Ti2Cd (space group I4/mmm, #139) | PBEsol | 300 K lattice-scattering resistivity in the basal plane 36.16 μΩ cm | ρc (phonon-limited, 300 K) 37.40 μΩ cm | λep 0.417 | mean free path of electrons at 300 K 6.641 nm
CsCl-type ScAg, +3% strain along the [001] axis, no transverse cell relaxation | PBEsol | 300 K lattice-scattering resistivity in the basal plane 23.20 μΩ cm | ρc (phonon-limited, 300 K) 24.06 μΩ cm | λep 0.401 | mean free path of electrons at 300 K 4.636 nm
TaWGe4 (space group P4/mmm, #123) | PBEsol | 300 K lattice-scattering resistivity in the basal plane 14.47 μΩ cm | ρc (phonon-limited, 300 K) 36.25 μΩ cm | λep 0.231 | mean free path of electrons at 300 K 11.33 nm
WNbGeSi3 (space group P4mm, #99) | r²SCAN (remark: doubtful) | 300 K lattice-scattering resistivity in the basal plane 13.56 μΩ cm
δ-TiH2 (space group Fm-3m), -3% biaxial strain in the (001) plane | PBEsol (remark: doubtful) | 300 K lattice-scattering resistivity in the basal plane 24.18 μΩ cm | ρc (phonon-limited, 300 K) 31.32 μΩ cm | λep 0.276 | mean free path of electrons at 300 K 6.879 nm [expt.: unstrained TiH2 (Fm-3m): resistivity 71 μΩ cm (polycrystal, 298 K, AC impedance at 10 Hz)]
fcc palladium, (001) biaxial strain, ε∥ = -3%, ε⊥ = 0 | r²SCAN | 300 K lattice-scattering resistivity in the basal plane 7.620 μΩ cm | ρc (phonon-limited, 300 K) 7.403 μΩ cm | λep 0.361 | mean free path of electrons at 300 K 8.863 nm [expt.: unstrained Pd (Fm-3m): resistivity 10.8 μΩ cm (bulk value); unstrained Pd (fcc, Fm-3m): resistivity 10.2 μΩ cm (298 K)]
hcp zinc metal | r²SCAN | 300 K lattice-scattering resistivity in the basal plane 5.862 μΩ cm | ρc (phonon-limited, 300 K) 7.064 μΩ cm | λep 0.453 | mean free path of electrons at 300 K 16.22 nm [expt.: resistivity 5.9 μΩ cm (hexagonal, single crystal, in the basal plane, 298 K), resistivity 6.06 μΩ cm (hcp, single crystal, along c, 293 K), electron–phonon coupling constant 0.38 (by McMillan's formula, from measured Tc with mu* = 0.13)]
TaRuCN (space group P3m1, #156) | PBEsol (remark: doubtful) | 300 K lattice-scattering resistivity in the basal plane 78.69 μΩ cm | ρc (phonon-limited, 300 K) 135.9 μΩ cm | λep 1.588 | mean free path of electrons at 300 K 1.374 nm
MoNbSi (space group P3m1), on the lattice of TaNbSi | PBEsol | 300 K lattice-scattering resistivity in the basal plane 38.80 μΩ cm | ρc (phonon-limited, 300 K) 45.76 μΩ cm | λep 1.277 | mean free path of electrons at 300 K 2.382 nm
HfMoSi4 (space group P4/mmm) | r²SCAN | 300 K lattice-scattering resistivity in the basal plane 15.44 μΩ cm | ρc (phonon-limited, 300 K) 31.64 μΩ cm | λep 0.404 | mean free path of electrons at 300 K 10.06 nm
δ-Pd2Al3 (space group P-3m1, #164) | PBEsol | 300 K lattice-scattering resistivity in the basal plane 5.763 μΩ cm | ρc (phonon-limited, 300 K) 7.839 μΩ cm | λep 0.192 | mean free path of electrons at 300 K 24.39 nm
ZrWC (space group P3m1, #156) | PBEsol (remark: doubtful) | 300 K lattice-scattering resistivity in the basal plane 137.1 μΩ cm | ρc (phonon-limited, 300 K) 159.1 μΩ cm | λep 0.467 | mean free path of electrons at 300 K 2.413 nm